DFT results

Compound	Space group	System	Method	Remark	Average volume per atom [Å^3/atom]	measured
orthorhombic Al<sub>4</sub>N<sub>2</sub>PAs	Pmm2	-	rev-vdW-DF2	-	19.7	-
cubic MnSi (manganese silicide)	Pm-3m	-	PBEsol	-	10.6	MnSi (P213): volume = 11.82 Å³/atom (diffraction)
AgAu3O4	P-1	P-1 order with 46% unlike pairs	r²SCAN	-	15.7	-
tetragonal CuCo<sub>2</sub>Ti<sub>3</sub>	P4/mmm	-	EAM (force field)	-	14.4	-
monoclinic C<sub>10</sub>H<sub>2</sub>Cl<sub>2</sub>O<sub>2</sub>S<sub>2</sub>	P2<sub>1</sub>/c	under 6 GPa pressure	rVV10	-	11.3	C10H2Cl2O2S2 (P21/c) at ambient pressure: volume = 14.55 Å³/atom (100 K, diffraction)
CO2	Cmce	at 1 GPa	rVV10	-	13.0	CO2 (Pa-3) at ambient pressure: volume = 14.82 Å³/atom (150 K, diffraction)
Al2NP	Pmn21	-	PET-OMAD-S (machine-learned potential)	-	14.6	-
B4PBiSb2	Pmm2	-	PET-MAD-S 1.6 (machine-learned potential)	-	16.8	-
TaPt6Sb	P4/mmm	-	TM	-	16.0	-
orthorhombic Pd<sub>5</sub>Fe<sub>2</sub>	Immm	-	PBEsol	-	13.9	-
hexagonal NbNaS<sub>2</sub>	P-6m2	-2% biaxial strain parallel to (0001)	r2SCAN+D3(BJ)	-	17.1	unstrained NbNaS2 (P63/mmc): volume = 17.81 Å³/atom (diffraction)
orthorhombic Al<sub>2</sub>Se<sub>3</sub> (dialuminum triselenide)	Pna2<sub>1</sub>	under 3 GPa pressure	PET-MAD-S 1.6 (machine-learned potential)	-	20.9	Al2Se3 (Cc) at ambient pressure: volume = 24.63 Å³/atom (diffraction)
tetragonal Ga<sub>4</sub>CuNi<sub>5</sub>	P4/mmm	-2.4% biaxial strain parallel to (001)	PBEsol	-	11.6	-
SnGe6S2Se5	C2/m	-	PET-MAD-S 1.6 (machine-learned potential)	-	23.0	-
Sn3MgS4	Pm-3m	-	PET-OMat-S (machine-learned potential)	-	23.6	-
Ag3AsO4	C2/c	-	PBEsol	-	14.3	Ag3AsO4 (P-43n): volume = 14.31 Å³/atom (diffraction)
orthorhombic InPd<sub>3</sub>Ag<sub>3</sub>Sb	Imm2	+1.2% biaxial strain parallel to (010)	PET-OMat-S (machine-learned potential)	-	18.2	-
monoclinic AlNiPt<sub>2</sub>Co<sub>2</sub>	C2/m	parallel spin configuration	PBEsol	-	12.5	-
NdNbO4	I41/a	-	PBEsol	-	13.0	volume = 13.63 Å³/atom (diffraction)
MgMnRh2	Fm-3m	-	PBEsol	not the ground state	13.8	-
ZrTe	P63mc	-	HSE06	-	28.0	ZrTe (P-6m2): volume = 23.63 Å³/atom (diffraction)
TaNi5	F-43m	-	HSE06	-	11.5	-
orthorhombic PtFeO<sub>4</sub>	Imm2	-	r²SCAN	-	9.8	-
Zr2CoSi2	C2/m	-1.5% uniaxial strain along [001]	PBEsol	-	15.5	-
monoclinic HfSi<sub>4</sub>C<sub>4</sub>Sn	Cm	-3% biaxial strain parallel to (001)	GAM	-	13.0	-
orthorhombic Al<sub>4</sub>CO<sub>4</sub> (aluminium tetraoxycarbide)	Cmc2<sub>1</sub>	+1.5% [001] uniaxial strain	PBEsol	-	12.7	unstrained Al4CO4 (Cmc21): volume = 12.46 Å³/atom (diffraction)
rhombohedral Sb<sub>2</sub>Se<sub>2</sub>Te	R-3m	-	r2SCAN+D3(BJ)	-	28.8	Sb2Se2Te (R3m): volume = 28.79 Å³/atom (diffraction)
C5H6N2O5	P-1	+2.4% biaxial strain in the (001) plane	r2SCAN+rVV10	-	9.0	unstrained C5H6N2O5 (P-1): volume = 9.51 Å³/atom (298 K, diffraction)
tetragonal InNiMg<sub>5</sub>	P4/mmm	+0.75% biaxial strain parallel to (001)	PBEsol	-	20.3	-
Sc3As4	I-43d	-	PBEsol	-	18.8	-
hexagonal CoHf<sub>6</sub>Te<sub>2</sub>	P-62m	-	r²SCAN	-	20.3	-
In2GaP2As	Immm	at 10 GPa	PBEsol	-	17.9	-